Simulation summary

Calculations on GaP (space group #194) with optB88-vdW yield a volume of 25.2 Å³ per atom. Measurements on GaP (F-43m) find a volume of 20.24 Å³/atom (diffraction). Calculations on KCuVN2 (space group #115) with DFT (PBE) yield a magnetic moment of 0.17 μB per atom. With DFT (PBEsol), we obtain for InGaO3 (space group #148) ((0001) in-plane biaxial strain of +1%, no out-of-plane cell relaxation) an electron effective mass of 0.17 electron masses. With DFT (PBEsol), we obtain for alpha-W a density of states within about 0.2 eV of the Fermi level of 0.460 states/eV per atom, a mean Fermi velocity of 8.230 10⁵ m/s, a shear modulus (Hill average) of 157.9 GPa, a Young's modulus (Hill average) of 407.5 GPa, an elastic constant C11 of 547.7 GPa and an elastic constant C12 of 212.5 GPa. As measured, W (Im-3m) has a shear modulus of 160 GPa (298 K, annealed), a Young's modulus of 400 GPa (wire), a C11 of 501 GPa (bcc) and a C12 of 198 GPa (bcc).